DFT results

## RhNb2Ta2 [#139]
r²SCAN results
atomic volume: 17.1 Å3/atom

## Al3Ir2Y2 [#12]
r²SCAN results
atomic volume: 19.1 Å3/atom

## Pt3Ir2V3 [#71]
r²SCAN results
atomic volume: 14.3 Å3/atom

## TaRb5S4F2 [#38]
r2SCAN+rVV10 results
atomic volume: 31.4 Å3/atom

## VCo2Se4 [#12]
r²SCAN results
atomic volume: 17.6 Å3/atom

## Pu3PbTl4O12 [#229]
r2SCAN+U results
atomic volume: 16.5 Å3/atom

## Na6MnTe4 [P63mc]
r2SCAN+rVV10 results
atomic volume: 30.0 Å3/atom
measured: volume 31.36 Å³/atom (diffraction)

## Zn4Cu5Sr2 [#69]
r²SCAN results
atomic volume: 17.9 Å3/atom

## NiP3O9 [#19]
r2SCAN+U results
atomic volume: 11.2 Å3/atom

## Ta4FeAs [P4/mcc]
r²SCAN results
atomic volume: 16.3 Å3/atom

## Ba3Se2Br2 [#12]
r2SCAN+rVV10 results
atomic volume: 42.2 Å3/atom

## SnPb2F8 [#12]
r²SCAN results
atomic volume: 16.7 Å3/atom

## Al2ZnNi5 [#65]
r²SCAN results
atomic volume: 11.3 Å3/atom

## Tl3SCl [#12]
r2SCAN+rVV10 results
atomic volume: 29.8 Å3/atom

## Ti4HfN6 [#63]
r²SCAN results
atomic volume: 10.0 Å3/atom

## PuAgLiS3 [#11]
r²SCAN results
atomic volume: 21.2 Å3/atom

## HfCu3Te4 [#215]
r2SCAN+rVV10 results
atomic volume: 25.9 Å3/atom

## SnMgFr2 [#63]
r²SCAN results
atomic volume: 50.1 Å3/atom

## Cr5Rh [Cmmm]
r²SCAN results
atomic volume: 13.4 Å3/atom

## BaPd(NO2)4·H2O [#14]
r²SCAN results
atomic volume: 12.9 Å3/atom

## Sc4Pd2AgGa [R-3m]
r²SCAN results
atomic volume: 18.6 Å3/atom

## barium aluminum niobate [#166]
r²SCAN results
atomic volume: 13.4 Å3/atom

## NiMn5S8 [F-43m]
r²SCAN results
atomic volume: 17.8 Å3/atom

## CrMoB2 [#38]
r²SCAN results
atomic volume: 9.5 Å3/atom